Simulation summary

## Rb4In2S5 (space group P-1)
r²SCAN results
shear elastic modulus: 8 GPa
Young's modulus E: 21 GPa

## tantalum chromium nitride Ta<sub>3</sub>Cr<sub>3</sub>N (space group Fd-3m), (331) surface plane
r2SCAN+rVV10 results
γ<sub>surf</sub>: 3.21 J/m²

## zirconium molybdenum oxide ZrMoO<sub>4</sub> (space group P-1)
r2SCAN+rVV10 results
formation enthalpy: -2.85 eV/atom

## silver lead telluride Ag<sub>2</sub>PbTe<sub>3</sub> (space group Immm), (001) surface plane
the study of adsorption in HSE06 (starting from r2SCAN+rVV10's structures) results
HSE06 adsorption energy of CO: -0.04 eV

## CaAu<sub>2</sub>Sn<sub>3</sub> intermetallic (space group C2/m)
r²SCAN results
theoretical density: 8.95 g/cc
energy relative to competing phases: 55 meV atom⁻¹
cohesive energy of the solid: 3.51 eV/atom
DOS at the Fermi level: 0.37 per eV per atom

## Zr<sub>3</sub>GeO<sub>8</sub> (space group I-42m)
r2SCANh results
V/N: 10.9 Å^3/atom
lab value: volume = 10.91 Å³/atom (diffraction)

## lanthanum chromium oxide La<sub>2</sub>CrO<sub>6</sub> (space group C2/c), (20-1) surface plane
band alignment (HSE06, as a correction to r2SCAN) results
electron barrier height Φ<sub>e</sub> from cubic SiC calculated with HSE06: 0.50 eV
hole barrier height Φ<sub>h</sub> from cubic-phase SiC (HSE06): 0.81 eV
lower of the HSE06 electron and hole injection barriers from cubic SiC at the lowest-energy surface: 0.50 eV

## niobium selenide Nb<sub>5</sub>Se<sub>8</sub> (space group C2/m)
GGA-PBEsol results
calculated energy band gap: 0.00 eV

## sodium silver chloride Na<sub>4</sub>AgCl<sub>5</sub> (space group Immm)
DD-RSH-CAM with spin-orbit coupling results
calculated energy band gap: 6.66 eV

## ThIr intermetallic (space group Cmcm)
r²SCAN results
compression modulus: 139 GPa

## silver gallium aluminum oxide Ag<sub>8</sub>GaAl<sub>7</sub>O<sub>16</sub> (space group P1)
r2SCANh results
V/N: 12.8 Å^3/atom

## Ta<sub>3</sub>In intermetallic (space group Pm-3n), (221) surface plane
r²SCAN results
γ<sub>surf</sub>: 2.14 J/m²